First-principles data

The (110) surface plane of zinc-blende FeN (F4̄3m) (film 7.5 angstroms in thickness) was studied in WC, where its surface energy equals 1.77 J/m². Within PBEsol, the (100) surface plane of tetragonal ordered Ga₀.₈Al₀.₂P (I4̄m2) (film 7.7 angstroms in thickness) is found to have a mean distance to the nearest neighbour of 2.331 Å, a distance between the film's outermost nuclei of 6.272 Å and a shortest distance between two atoms of 2.316 Å. γ-InSe (R3m) was studied in PBE+D3(BJ), where its calculated smallest direct gap equals 0.296 eV. Experiment gives it a smallest direct gap of 1.35 eV (rhombohedral). Within LDA, the (110) surface plane of B1 PbS (film 8.5 angstroms in thickness) is found to have a surface energy of 0.44 J/m². A (100)-oriented film of ordered Hf₀.₅Zr₀.₅Si (thickness ≈ 11 Å, indices referred to the ordered cell, Nb substituted for the outermost Zr) was studied in PBEsol, where its work function equals 4.12 eV. A neutral Ti vacancy (V_Ti) (site 3 of 3) in monoclinic ordered TiGe₀.₂₅Si₁.₇₅ (C2) (24-atom supercell) was studied in PBEsol, where its mean outward shift of the defect site's first shell of neighbours equals -0.048 Å and its largest shift of a host atom equals 0.160 Å. The (100) surface of α-PbO2-type GeO2 (Pbcn) (8.6 Å film) was studied in r2SCAN, where its mean distance to the nearest neighbour equals 1.831 Å, its distance between the film's outermost nuclei equals 8.486 Å and its shortest distance between two atoms equals 1.765 Å. The (112̄0) surface plane of trigonal AsGaInN (P3m1) (film 7.6 angstroms in thickness) was studied in LDA, where its electron affinity equals 4.88 eV. Within LDA, the (100) surface plane of monoclinic ordered CoGe₀.₅Si₀.₅ (P2₁) (film 8.9 angstroms in thickness) is found to have a work function of 4.65 eV. A neutral S-on-Sn antisite in TiSnS4 (P-3m1) (under -1.2% of biaxial strain in the (0001) plane, 24-atom cell, from the pure elements) was studied in PBE+D3(BJ), where its defect formation energy equals 2.32 eV. Within r2SCAN+D3(BJ), an atomically thin sheet of 4H-S₂Sn (P6₃mc) (3L) is found to have a calculated band gap of 1.64 eV. In the lab, bulk S2Sn (4-layer polytype, P63mc) shows a band gap of 2.22 eV (optical absorption). Ca8SCl15 (Cm) (far pair) was studied in PBE+D3(BJ), where its shortest distance between the two S atoms equals 5.139 Å. The (010) surface plane of ZrGa2-type Al₂Ti (film 12.1 angstroms in thickness) was studied in PBE, where its work function equals 4.25 eV. A sheet of MoReS4 (Cm) (2 layers) was studied in PBE+D3(BJ), where its work function equals 4.43 eV. The (001) surface plane of clinoenstatite-type GeMgO₃ (film 10.3 angstroms in thickness) was studied in PBEsol, where its ionization potential equals 6.67 eV. Within LDA, the (10-10) surface of Ta2NbC3 (P-3m1) (5.4 Å film) (remark: doubtful: it includes the strain energy of another functional's geometry) is found to have a surface energy of 3.81 J/m².